DFT-PBEsol predicts that Cu2ZnSnS4 (space group I-42m) (+2.25% biaxial strain in the (110) plane) has an atomic volume of 20.0 Å³ per atom. In experiments on unstrained Cu2ZnSnS4 (I-4), the volume is 20.02 Å³/atom (293 K, diffraction). DFT-PBE gives LuO6ScY2 (space group P3m1, no. 156) ((0001) biaxial strain, ε = +1.5%) an atomic volume of 13.0 Å³ per atom. PBE+U predicts that V2GeO (space group Cmmm) has an atomic volume of 13.1 Å³ per atom. DFT (r2SCAN) gives α-Bi2Rh ((001) biaxial strain, ε = +1.5%) an atomic volume of 25.3 Å³ per atom. As measured, unstrained Bi2Rh (P21/c) has a volume of 24.14 Å³/atom (diffraction). DFT-PBEsol gives CoCu2Ni (space group I-4m2, no. 119) an atomic volume of 10.8 Å³ per atom. DFT-PBE gives CoNiSi6Ti (space group P3m1, no. 156) (under an applied pressure of 5 GPa) an atomic volume of 13.8 Å³ per atom. PBE+D3(BJ) gives rock-salt indium monoselenide an atomic volume of 24.8 Å³ per atom. DFT-PBEsol gives ordered W0.5Mo0.5B2 (space group R-3m, no. 166) an atomic volume of 9.0 Å³ per atom. MACE-MPA-0 (machine-learned potential) gives Co4Ni5Pd (space group P4/m, no. 83) an atomic volume of 11.6 Å³ per atom. DFT-PBEsol predicts that ordered NbAs0.5P1.5 (space group Cm, no. 8) (-0.75% [001] uniaxial strain) has an atomic volume of 16.1 Å³ per atom. DFT (r2SCAN) predicts that B2SiV5 T2 phase ((100) biaxial strain, ε = +0.8%) has an atomic volume of 11.2 Å³ per atom. Experimentally, unstrained B2SiV5 (I4/mcm) has a volume of 11.38 Å³/atom (diffraction). MACE-MPA-0+D3(BJ) (machine-learned potential) predicts that gray selenium (Se) ((0001) biaxial strain, ε = -0.5%) (remark: doubtful: it relaxed to a cell whose proportions differ from the given one's by over 8%) has an atomic volume of 28.5 Å³ per atom. Experiment gives unstrained Se (P3121) a volume of 26.10 Å³/atom (diffraction).